1. PtSBr$_2$ (space group P2$_1$/m), +2% (100) biaxial strain: HISS calculated lowest direct band-gap energy E$_{dir}$ 2.550 eV
2. lutetium scandium indium nitride (LuScIn$_2$N$_4$) (space group Cmmm): MACE-MPA-0 (machine-learned potential) (remark: without LO-TO splitting) highest phonon wavenumber at q = 0 (without LO–TO splitting) 558 1/cm
3. HfRh2Ni (space group P4/mmm): r2SCAN volume 14 Å^3/atom
4. BCl (space group P4$_2$/nmc), 0.5 GPa: PET-OMat-S+D3(BJ) (machine-learned potential) lowest zone-centre optic mode frequency (negative when imaginary) 31.38 1/cm
5. MgZnSe2 (space group Pmc21): PBEsol volume 24 Å^3/atom
6. potassium scandium thallium iodide (K$_2$ScTlI$_6$) (space group R3): r2SCAN+D3(BJ)-ATM electron band mass 1.30 mₑ
7. MgH$_4$O$_2$I$_2$ (space group C2/m): LDA harmonic average of the effective mass of holes over crystal directions 0.928 mₑ
8. CdGeO$_3$ (space group R$\bar{3}$c): r2SCAN volume 10 Å^3/atom; vs measured: CdGeO3 (C2/c): volume 12.98 Å³/atom (diffraction)